DFT results

- triclinic YTaBr₇F in P1: SevenNet-l3i5+D3(BJ) (machine-learned potential) lowest zone-center optical phonon frequency (negative if imaginary) 25.03 cm^-1
- cubic HfRuSi in F4̄3m: SevenNet-l3i5 (machine-learned potential) lowest zone-center optical phonon frequency (negative if imaginary) 84.72 cm^-1
- A15 Ta₃Au in Pm3̄n: PET-OMat-S (machine-learned potential) lowest zone-center optical phonon frequency (negative if imaginary) 60.37 cm^-1
- ReSeTe, two-dimensional (2D) nanosheet: MACE-MPA-0 (machine-learned potential) lowest zone-center optical phonon frequency (negative if imaginary) 108.0 cm^-1
- geikielite (MgTiO₃) in R3̄, at a pressure of 10 GPa: PET-MAD-S 1.6 (machine-learned potential) lowest zone-center optical phonon frequency (negative if imaginary) 243.4 cm^-1
- trigonal HgHfCO in P3m1: MACE-MPA-0 (machine-learned potential) lowest zone-center optical phonon frequency (negative if imaginary) 25.05 cm^-1
- 15R-SiC: DFT-PBEsol lowest zone-center optical phonon frequency (negative if imaginary) 161.4 cm^-1, mean electronic dielectric constant ε∞ 7.185, zero-frequency electronic refractive index (directional average) 2.680, extraordinary minus ordinary refractive index 0.051 [measured: electronic permittivity 6.52 (15R, in the basal plane, 300 K), refractive index 2.69 (15R, at 589.5 nm, along c, 300 K); SiC (15-layer polytype, R3m): size of the birefringence 0.0474 (doped, at 584 nm, interference fringes in a prism)]
- MgZnO2 in P4/mmm, -0.8% uniaxial strain along [110]: DFT-PBE lowest zone-center optical phonon frequency (negative if imaginary) 176.7 cm^-1, mean electronic dielectric constant ε∞ 4.298
- YGaAl2N4 in Pm: MACE-MPA-0 (machine-learned potential) lowest zone-center optical phonon frequency (negative if imaginary) 105.7 cm^-1
- tetragonal Hf₂Si₂SeS in P4mm: SCAN lowest zone-center optical phonon frequency (negative if imaginary) 94.94 cm^-1
- wurtzite AlSb in P6₃mc, +2.4% biaxial (112̄0) strain at constant perpendicular cell length: DFT-PBE lowest zone-center optical phonon frequency (negative if imaginary) 51.21 cm^-1
- trigonal Sb₂GaP₃ in P3m1: DFT-PBEsol (remark: doubtful: it relaxed to a cell whose proportions differ from the given one's by over 8%) lowest zone-center optical phonon frequency (negative if imaginary) -29.03 cm^-1
- tetragonal K₂HgTiTe₄ in I4̄2m, -4.5% biaxial strain parallel to (001): MACE-MPA-0+D3(BJ) (machine-learned potential) lowest zone-center optical phonon frequency (negative if imaginary) 22.40 cm^-1
- trigonal WMoS₃Se in P3m1, -3% biaxial strain parallel to (0001): PBE+D3(BJ) lowest zone-center optical phonon frequency (negative if imaginary) 34.82 cm^-1, mean electronic dielectric constant ε∞ 12.71, zero-frequency electronic refractive index (directional average) 3.565
- trigonal Mo₂S₃Se in P3m1, -0.5% uniaxial deformation along [112̄0]: PBE+D3(BJ) lowest zone-center optical phonon frequency (negative if imaginary) 34.68 cm^-1, mean electronic dielectric constant ε∞ 13.26, zero-frequency electronic refractive index (directional average) 3.641
- monoclinic TaMoC₂ in C2/m: MACE-MPA-0 (machine-learned potential) lowest zone-center optical phonon frequency (negative if imaginary) -52.78 cm^-1
- PbHf3C2Ge2 in Cmm2: PET-MAD-S 1.6 (machine-learned potential) lowest zone-center optical phonon frequency (negative if imaginary) 31.42 cm^-1
- trigonal CdZnTe₂ in P3m1: DFT-PBE lowest zone-center optical phonon frequency (negative if imaginary) 31.28 cm^-1
- tetragonal CoNi₃ in P4/mmm: PET-OMat-S (machine-learned potential) lowest zone-center optical phonon frequency (negative if imaginary) 203.2 cm^-1
- monoclinic Pt₃PdGeSi₃ in Pm: PET-MAD-S 1.6 (machine-learned potential) lowest zone-center optical phonon frequency (negative if imaginary) 37.77 cm^-1
- triclinic In₃Al₂P₄Sb in P1, lattice parameters set to In₃Al₂As₄Sb values: DFT-PBEsol lowest zone-center optical phonon frequency (negative if imaginary) 58.03 cm^-1
- MgGeN2 in P3m1, +6.75% shear strain between [1-100] and [0001]: DFT-PBEsol lowest zone-center optical phonon frequency (negative if imaginary) 149.6 cm^-1
- GeSi7 in Pm, +4.5% shear strain between [010] and [100]: DFT-r2SCAN lowest zone-center optical phonon frequency (negative if imaginary) 91.31 cm^-1
- tetragonal B₂Te₅ in I4/m: PET-OMat-S (machine-learned potential) lowest zone-center optical phonon frequency (negative if imaginary) 85.23 cm^-1